DFT results

DFT-r2SCAN run on calcium azide (Ca(N3)2) in Fddd, orthorhombic finished: volume per atom = 13.2 Å³/atom
DFT-r2SCAN run on α-VIr in Cmmm finished: volume per atom = 13.6 Å³/atom; vs experimental value: volume 13.67 Å³/atom (diffraction)
DFT-r2SCAN run on ScCrVSe4 in Cm, monoclinic finished: volume per atom = 21.0 Å³/atom
DFT-r2SCAN run on Lu2In in P63/mmc, hexagonal finished: volume per atom = 25.9 Å³/atom
DFT-r2SCAN run on Y3AsSe2 in C2/m, monoclinic finished: volume per atom = 24.2 Å³/atom
DFT-r2SCAN run on NaAgPdSe2 in Cmc21 finished: volume per atom = 20.9 Å³/atom
DFT-r2SCAN run on LaC in P-1, triclinic finished: volume per atom = 25.3 Å³/atom
DFT-r2SCAN run on Sc4MgIn3 in Pmma, orthorhombic finished: volume per atom = 22.4 Å³/atom
DFT-r2SCAN run on CaLaPt8B2 in P6/mmm, hexagonal finished: volume per atom = 16.4 Å³/atom
DFT-r2SCAN run on CdAl4O7 in C2/c, monoclinic finished: volume per atom = 12.2 Å³/atom
DFT-r2SCAN run on Lu4IrCd in F-43m, cubic finished: volume per atom = 24.3 Å³/atom
r2SCAN+U run on Li2CuW2O8 in P-1, triclinic finished: volume per atom = 10.7 Å³/atom; vs experimental value: volume 10.64 Å³/atom (diffraction)
DFT-r2SCAN run on CuAsO3 in R-3, rhombohedral finished: volume per atom = 10.5 Å³/atom
DFT-r2SCAN run on La3Cr2N6 in I4/mmm, tetragonal finished: volume per atom = 13.5 Å³/atom
r2SCAN+rVV10 run on cristobalite-type boron arsenate finished: volume per atom = 11.2 Å³/atom; vs experimental value: volume 11.26 Å³/atom (diffraction)
DFT-r2SCAN run on AgZnGaTe3 in Cm finished: volume per atom = 30.0 Å³/atom